Within PBEsol, PbMnO(BO3) (space group Pnma) is found to have a cell volume per atom of 12 Å³ per atom. As measured, it has a volume of 12.16 Å³/atom (diffraction).

Within r²SCAN, IrGe (space group Pnma) is found to have a density ρ of 14.08 g/cm^3, a ΔE vs. competing phases of -15 meV per atom, a cohesion energy of 5.84 eV/atom and a DOS(E$_{F}$) of 0.51 per eV per atom.

K$_{4}$Li$_{3}$As$_{7}$Te$_{7}$O$_{42}$ (space group P312) was studied in r2SCAN+rVV10, where its formation energy per atom equals -1.4 eV/atom.

Within r2SCAN+U, Ca$_{2}$Fe$_{7}$O$_{12}$ (space group C2/m) (remark: the magnetic order is undecided) is found to have a magnetic moment of 0.0 μ_B/atom.

Within r²SCAN, CaAl$_{2}$Ge$_{2}$ (space group P-3m1) is found to have a formation energy per atom of -0.5 eV/atom.

Rb$_{3}$AgC$_{4}$ (space group R-3m) was studied in a fit to the RPA's screening (on r2SCAN's bands), where its reciprocal screening length equals 1.19 Å⁻¹.

Within r²SCAN, ScTiRu$_{2}$ (space group Fm-3m) is found to have a modulus of rigidity of 84.2 GPa and a Young's modulus (Y) of 220 GPa.

Within PBE, Mn$_{4}$Te$_{3}$S (space group R3m) is found to have a magnetic moment of 1.2 μ_B/atom.

K$_{3}$Mg$_{2}$PbBi$_{3}$ (space group P2/c) was studied in r2SCAN+rVV10, where its formation energy per atom equals -0.5 eV/atom.

AgBiFe$_{2}$O$_{5}$ (space group P4/mmm) was studied in r2SCAN+rVV10, where its computed direct band gap equals 1.37 eV.

Within r²SCAN, WMo$_{2}$C$_{3}$ (space group P-62m) is found to have a formation energy per atom of -0.2 eV/atom.

Within r2SCAN+rVV10, BaZrTe3 (space group Cmcm) is found to have a cell volume per atom of 34 Å³ per atom.

Within r²SCAN, CsAuS$_{2}$ (space group P4/mbm) is found to have a cell volume per atom of 30 Å³ per atom.

LiNiP$_{3}$O$_{9}$ (space group R3) was studied in r2SCAN+U, where its density ρ equals 2.53 g/cm^3.

Ba$_{2}$AuAs (space group Amm2) was studied in r²SCAN, where its density ρ equals 6.76 g/cm^3, its ΔE vs. competing phases equals 84 meV per atom, its cohesion energy equals 3.67 eV/atom and its DOS(E$_{F}$) equals 0.15 per eV per atom.

BaLuHgF$_{7}$ (space group I4mm) was studied in HSE06, where its computed direct band gap equals 4.90 eV.

Rb$_{3}$RuO$_{4}$ (space group P-1) was studied in r²SCAN, where its magnetic moment equals 0.0 μ_B/atom.

Within r2SCAN+rVV10, BiTa7O19 (space group P-6c2) is found to have a formation energy per atom of -3.0 eV/atom.

Cr$_{7}$O$_{12}$ (space group P1) was studied in r2SCAN+U (remark: the magnetic order is undecided), where its magnetic moment equals 0.9 μ_B/atom.

Within r²SCAN, NiCr2O4 (space group Fd-3m) is found to have a cell volume per atom of 10 Å³ per atom. In experiments on NiCr2O4 (Fd-3m), the volume is 10.24 Å³/atom (302 K, diffraction).

RbBiMgNiO$_{6}$ (space group P312) was studied in r2SCAN+rVV10, where its magnetic moment equals 0.0 μ_B/atom.

Rb4IBr3 (space group Pm-3m) was studied in HSE06, where its computed energy band gap equals 5.2 eV.

Within r2SCAN+D4, thionyl chloride (SOCl$_{2}$) (space group P-1) is found to have a density ρ of 1.97 g/cm^3 and a ΔE vs. competing phases of 11 meV per atom.

LiNiGa$_{2}$ (space group Fm-3m) was studied in PBE, where its magnetic moment equals 0.0 μ_B/atom.